Benchmark for K2NiF4-type Cs2CdCl4 (I4/mmm)

Formation energy
- calculated, r²SCAN+rVV10: -2.007 eV/atom
- calculated, PBEsol: -1.69 eV/atom
- calculated, PET-OMat-S (machine-learned potential): -1.809 eV/atom
- calculated, HSEsol: -1.808 eV/atom
- calculated, vdW-DF2: -2.026 eV/atom
- calculated, r2SCAN: -1.946 eV/atom
- lab: -1326 kJ/mol, or -1.963 eV/atom (formation enthalpy, powder, 298.1 K, solution calorimetry)

Lattice constant a
- calculated, r2SCAN: 5.288 Å
- lab: 5.26 Å (diffraction)

Volume
- calculated, PBEsol: 32.81 Å³/atom
- calculated, r2SCAN: 33.98 Å³/atom
- calculated, HSEsol: 32.7 Å³/atom
- calculated, PET-OMat-S (machine-learned potential): 35.45 Å³/atom
- calculated, r²SCAN+rVV10: 32.95 Å³/atom
- calculated, vdW-DF2: 36.42 Å³/atom
- lab: 33.36 Å³/atom (diffraction)